| crystal | space group | system | observed | functional | remark | result |
|---|---|---|---|---|---|---|
| O8 Rb3 Sc1 V2 | P-3m1, #164 | - | - | DFT (r2SCAN) | - | clamped-ion permittivity ε_∞ computed with the r2SCAN functional 3.39 |
| N1 Ti1 V2(001) surface | P4/nmm, #129 | - | - | DFT (r2SCAN) | on (001), N next to Ti, H to N | r2SCAN dissociative adsorption energy of NH3 (adjacent fragments) 0.18 eV |
| Al8 Fe4 U1 | I4/mmm, #139 | - | - | DFT (r2SCAN) | - | bulk modulus B 117 GPa |
| C1 Pb1 Sc3(100) surface | Pm-3m, #221 | - | - | r2SCAN+rVV10 | - | surface energy σ 1.5 J m-2 |
| O3 Sc2 | R-3c, #167 | - | O3 Sc2 (Ia-3): bulk modulus 198 GPa (single crystal, equation of state) | DFT (r2SCAN) | - | bulk modulus B 189 GPa |
| BiRuO5 | P1 | - | - | r2SCAN+rVV10 | - | magnetic moment 0.0 μB per atom |
| O3 Pb2 | P21/c, #14 | - | - | r2SCAN+rVV10 | - | bulk modulus B 86 GPa |
| pyrite-type CdSe2 | Pa-3, #205 | - | - | r2SCAN+rVV10 | - | cell volume per atom 24 A^3/atom |
| Ga1 Ho5 Tl2 | I4/mcm, #140 | - | - | DFT (r2SCAN) | 4f moments left out; the magnetic order is undecided | magnetic moment 0.1 μB per atom |
| FeNbO4 | C2/m | - | - | r2SCAN+rVV10 | - | magnetic moment 0.0 μB per atom |
| Ge1 P64 V15 | C2, #5 | - | - | hybrid DFT (HSE06) | - | calculated energy band gap 0.6 eV |
| Gd1 Pt3 | Pm-3m, #221 | - | - | DFT (r2SCAN) | - | maximum local magnetic moment 7.01 μB; magnetic polarization J 0.00 T; magnitude of the spin polarisation P at the Fermi energy 0.00 %; energy advantage of parallel spin alignment over the best alternative arrangement -5 meV per magnetic atom |
| Al1 B2 Bi1 O6 | R-3, #148 | - | - | DFT (r2SCAN) | - | self-trapping energy E_ST of a hole 0.45 eV; depth of the hole polaron level 1.31 eV |
| Tm4As3Se | I4/mmm | - | - | DFT (r2SCAN) | - | crystal density 8.79 g/cc; E_compound − E_competing phases 1 meV/atom; total density of states (TDOS) at E_F 0.19 per eV per atom |
| Ga3 N3 O1 Zn1(010) surface | P1, #1 | - | - | DFT (r2SCAN) | - | surface energy σ 1.4 J m-2 |
| Pb2 S1 Se1(10-14) surface | R-3m, #166 | - | - | the study of adsorption in HSE06+D4 (starting from r2SCAN+rVV10's structures) | - | ΔE_ads of O (HSE06-D4) 2.17 eV; ΔE_ads of S (HSE06-D4) 0.52 eV; ΔE_O* − ΔE_S* at the HSE06-D4 level 1.646 eV |
| Na2Mg(SO3)2·2H2O | P-1, #2 | scheme: MBD-FI, parts: layers | - | HSE06+MBD-FI (on r2SCAN+rVV10's structures) | unreliable with an alkali metal | exfoliation energy E_exf from HSE06 with the MBD-FI dispersion correction 35.2 meV Å⁻² |
| Cu2 Ge1 Mg1 Te4 | I-42m, #121 | - | - | hybrid DFT (HSE06) | - | calculated lowest direct bandgap 0.92 eV; calculated energy gap including spin-orbit interaction 0.66 eV |
| Lu16Cu15CoO48 | P-1 | - | - | r2SCAN+U | - | bulk modulus B 153 GPa |
| Al1 Ru1 Sc1 | I4mm, #107 | - | - | derived from r2SCAN, and from the RPA on the lowest face (on RPBE's orbitals, with r2SCAN's relaxation) | - | shear modulus–atomic spacing product normalised to the RPA surface energy γ_RPA 12.7 |
| Ge1 Mg2 N4 Sn1 | Pmn21, #31 | - | - | DFT (r2SCAN) | - | magnetic moment 0.0 μB per atom |
| Ag2 Hg1 O4 Si1 | Fmm2, #42 | - | - | DFT (r2SCAN) | - | magnetic moment 0.0 μB per atom |
| Nb4Rh2Te13 | C2/m | - | - | r2SCAN+rVV10 | - | magnetic moment 0.0 μB per atom |
| Al1 Ge1 Te3(0001) surface | P-31m, #162 | - | - | the study of adsorption in HSE06+D4 (starting from r2SCAN+rVV10's structures) | - | CO adsorption energy (HSE06+D4) -0.09 eV |
| K2Pt(CN)4 | Pccn | - | - | r2SCAN+rVV10 | - | crystal density 3.04 g/cc; E_compound − E_competing phases 42 meV/atom; cohesive energy E_c 5.53 eV per atom |
| Cs1 K2(110) surface | Fd-3m, #227 | - | - | RPBE | - | WF 2.0 eV |
| C3 Hf8 N16 Sn1 | P-3m1, #164 | - | - | r2SCANh | - | calculated lowest direct bandgap 2.68 eV; calculated energy gap including spin-orbit interaction 2.61 eV; crystal density 8.27 g/cc; E_compound − E_competing phases 174 meV/atom |
| Ni2 Y1 Zr1 | P21/m, #11 | - | - | DFT (r2SCAN) | - | crystal density 6.78 g/cc; E_compound − E_competing phases 5 meV/atom; cohesive energy E_c 5.18 eV per atom; total density of states (TDOS) at E_F 0.68 per eV per atom |
| O3 Rb2 Ti1 | Cmce, #64 | - | - | DFT (r2SCAN) | - | crystal density 3.70 g/cc; E_compound − E_competing phases 6 meV/atom; cohesive energy E_c 5.07 eV per atom |
| B24 Cu1 Ru15 | P3m1, #156 | - | - | DFT (r2SCAN) | - | shear modulus μ 175 GPa; Young's modulus (Y) 440 GPa |
| Bi2 In5 Te1(213) surface | I4/mcm, #140 | - | - | r2SCAN+rVV10 | - | surface energy σ 0.5 J m-2 |
| rhombohedral BiAlO3 | - | - | - | r2SCAN+rVV10, with faces that a learned potential relaxed and DFT didn't | - | nanoparticle formation energy ΔE_f at a size of 5 nm, using slab models relaxed only with a machine-learned interatomic potential -2.241 eV per atom |